Calculations on InGa2AlO6 (R3) (biaxial ε∥ = -4.5%, (0001) plane) with DFT-PBEsol yield a strain normal to the (0001) plane of 3.670 %. Calculations on TaNbVN3 (P3m1) (uniaxially strained by +3% along [0001], zero transverse strain) with DFT (LDA) yield a mean distance to the nearest neighbour of 2.157 Å, a shortest distance from V to its first shell of neighbours of 2.106 Å and a longest distance from V to its first shell of neighbours of 2.114 Å. Calculations on CsCl-type RbCl (biaxial ε∥ = -1%, (110) plane) with GLLB-SC yield an electron effective mass of 0.41 electron masses. Experimentally, unstrained RbCl (Fm-3m) has an electron mass of 1.038 m_e (polaron mass, low temperature, cyclotron resonance). Calculations on orthorhombic perovskite KNbO3 with DFT-PBEsol yield a lattice constant a of 3.963 Å, a lattice constant b of 5.681 Å, a lattice constant c of 5.698 Å, a density of 4.660 g/cm³ and a shortest distance from K to its first shell of neighbours of 2.738 Å. As measured, it has a = 4.007 Å (perovskite, on the paper's own axes) and a density of 4.59 g/cm³ (298 K). With DFT-PBEsol, we obtain for ZnTe (P6_3mc) (under uniaxial strain of +1% in the [0001] direction) a calculated band gap of 1.23 eV. In the lab, unstrained ZnTe (sphalerite, F-43m) shows a band gap of 2.2 eV. Calculations on ordered In0.5Sc0.5N (P3m1) (constrained to the InAlN2 lattice) with hybrid DFT (HSE06) yield a calculated band gap of 2.98 eV. Calculations on RbNaGeF6 (P3m1) with vdW-DF (remark: doubtful) yield a hole mass (harmonic mean over directions) of 7.369 m_e. With DFT (LDA), we obtain for Cr2NbN3 (Immm) (remark: doubtful: it includes the strain energy of another functional's geometry) a formation energy of -0.94 eV per atom. Calculations on MnO (R-3m) with DFT-PBEsol yield a volume of 10.4 Å³ per atom. As measured, MnO (Fm-3m) has a volume of 10.98 Å³/atom (diffraction). With DFT-PBEsol, we obtain for PbZnSe2 (R-3m) a density of states within about 0.2 eV of the Fermi level of 0.058 states/eV per atom. Calculations on VZrC2 (P4/mmm) with DFT-PBE yield a resistivity times mean free path, ρλ (mean over directions) of 10.57 10⁻¹⁶ Ω m², a resistivity times mean free path, ρλ (in the basal plane) of 12.84 10⁻¹⁶ Ω m², a resistivity times mean free path, ρλ (along c) of 7.818 10⁻¹⁶ Ω m², a Poisson's ratio (Hill average) of 0.214, a longitudinal speed of sound in a polycrystal of 8.702 km/s and a transverse speed of sound in a polycrystal of 5.250 km/s. With PBE0@PBE, we obtain for ordered PbS0.75Te0.25 (Cm) a calculated smallest direct gap of 2.069 eV. Calculations on ordered Mg0.375Zn0.625O (Cm) (under uniaxial strain of -1% in the [100] direction) with DFT-PBEsol yield a lattice constant a of 21.19 Å, a lattice constant b of 3.273 Å, a lattice constant c of 5.646 Å, a density of 4.636 g/cm³, a mean distance to the nearest neighbour of 1.970 Å and a shortest distance from O to its first shell of neighbours of 1.960 Å. Calculations on Al3PAsSb (P3m1) with LAK yield a hole mass (harmonic mean over directions) of 0.272 m_e. Calculations on CsTlBr3 (Pm-3m) (under uniaxial strain of -1.5% in the [110] direction) with PBE+D4 yield a density of states within about 0.2 eV of the Fermi level of 0.231 states/eV per atom, an energy relative to the unstrained cell of 0.488 meV/atom and a uniaxial stress, positive in tension of -0.272 GPa. With DFT-PBEsol, we obtain for Sr2Pt5Cd5 (Amm2) a lattice constant a of 9.176 Å, a lattice constant b of 5.682 Å, a lattice constant c of 9.446 Å, a density of 11.55 g/cm³ and a mean distance to the nearest neighbour of 2.801 Å. Calculations on MnTiO3 (R3c) (pressurized to 2 GPa) with PBE+U yield a magnetic moment of 0.00 μB per atom. Calculations on ordered Hf0.5Ti0.5O2 (P2/c) (under uniaxial strain of -0.5% in the [001] direction) with DFT-PBE yield a volume of 11.3 Å³ per atom. Calculations on ordered Cd0.25Hg0.75S (P3m1) with DFT-PBE yield a density of 6.523 g/cm³, a mean distance to the nearest neighbour of 2.589 Å, a lattice constant a of 4.235 Å, a lattice constant c of 13.81 Å and a mean distance from the Hg site to its 4 nearest neighbours of 2.597 Å. Calculations on ordered NaCl0.6I0.4 (C2/m) (biaxial ε∥ = +0.5%, (001) plane) with DFT-PBE yield an electron effective mass of 0.35 electron masses. With rigid-ion Morse (force field), we obtain for BaSrZrTiO6 (Pmm2) (under uniaxial strain of +0.75% in the [001] direction) (remark: doubtful) a volume of 13.5 Å³ per atom. Calculations on Cs4MgAs2Cl12 (R-3m) (biaxial ε∥ = +0.5%, (10-10) plane) with DFT-PBEsol (remark: doubtful) yield a hole mass (harmonic mean over directions) of 1.892 m_e. With DFT (r2SCAN), we obtain for Li2Fe3AsO8 (R-3m) a largest spin moment on one atom of 4.120 μB. Calculations on wurtzite HgTe (P63mc) with PBE+D3 yield an elastic constant C44 of 9.27 GPa, a Poisson's ratio (Hill average) of 0.374, a longitudinal speed of sound in a polycrystal of 2.638 km/s, a transverse speed of sound in a polycrystal of 1.182 km/s and an elastic Debye temperature of 120.7 K. In experiments on HgTe (F-43m), the Poisson's ratio is 0.344 (isotropic average of measured elastic constants), the longitudinal speed of sound is 2.76 km/s (298 K) and the Debye temperature is 141 K (from elastic constants, from ultrasonic elastic constants).